Computed values

Task: estimate the r2SCAN meta-GGA result for NiZn2 in P4/mmm.
Answer: mean atomic volume 14.6 Å^3/atom

Task: estimate the r2SCAN meta-GGA result for BaAlF5 in C2/c.
Answer: mean atomic volume 14.0 Å^3/atom
As measured, BaAlF5 (P212121) has a volume of 13.55 Å³/atom (diffraction).

Q: What does r2SCAN meta-GGA give for Fe9Rh3B4 in Pm?
A: The mean atomic volume is 10.5 Å^3/atom.

Task: estimate the r2SCAN+rVV10 result for BaCuTe2 in I-4m2.
Answer: mean atomic volume 29.9 Å^3/atom